hybrid DFT (HSE06) predicts that ordered In0.5Ga1.5O3 in Cm, #8 has a magnetic moment of 0.00 μB/atom.

DFT (r2SCAN) predicts that Ti4Ni2O in Fd-3m has a volume of 12.8 Å³/atom. When it is measured, the volume is 12.98 Å³/atom (diffraction).

DFT (r2SCAN) predicts that Cu2CdSnTe2S2(100) in C2, #5 (remark: may be polar) has a surface energy of 0.72 J/m2.

DFT (r2SCAN) predicts that Fe3CoAl4 in P4/mmm, #123 has a surface energy of the lowest termination of the easiest face of 1.96 J/m² and a work function of the lowest termination of the easiest face of 4.55 eV.

DFT (r2SCAN) gives Heusler ScPd2Sn in Fm-3m a calculated band gap of 0.00 eV. In experiments on it, the band gap is 0 eV (a metal, no gap).

DFT (r2SCAN) predicts that Hg2W2O7 in P2/c has a density of 8.78 g/cm³, an energy above competing phases of 0 meV/atom and a cohesive energy of 5.13 eV/atom.

RPA, on RPBE's structures predicts that B2 TiRu(110) has an adsorption energy of H in the RPA of -0.93 eV.

DFT (r2SCAN) predicts that Co3Ir in Pm-3m has a largest atomic moment of 2.14 μB, a magnetisation of 1.69 T, a size of the spin polarisation at Fermi level of 55 % and a lead of parallel spins over the best other order of 148 meV per magnetic atom.

r2SCAN+rVV10 gives ZrNbAl6(001) in P4/mmm, #123 a surface energy of 2.21 J/m2.

DFT (r2SCAN) predicts that CaPd6As4 in P-6m2, #187 has a bulk modulus of 132 GPa.

DFT (r2SCAN) gives Ca3Bi2Te6 in R-3m, #166 a density of 5.71 g/cm³, an energy above competing phases of 15 meV/atom and a cohesive energy of 3.38 eV/atom.

DFT (r2SCAN) gives BiSc15Ta16O64 in C2, #5 a formation energy of -3.41 eV/atom.

DFT (r2SCAN) predicts that Nb2CS MAX phase has a shear modulus of 99 GPa and a Young's modulus of 254 GPa.

DFT (r2SCAN) gives In5As3S3 in Pmm2 a density of 4.72 g/cm³, an energy above competing phases of 43 meV/atom and a cohesive energy of 3.20 eV/atom.

r2SCAN+rVV10 predicts that the (211) surface of NaSCN in Pnma has a surface energy of 0.28 J/m2.

DFT (r2SCAN) gives LiNiSb in F-43m, #216 a magnetic moment of 0.00 μB/atom.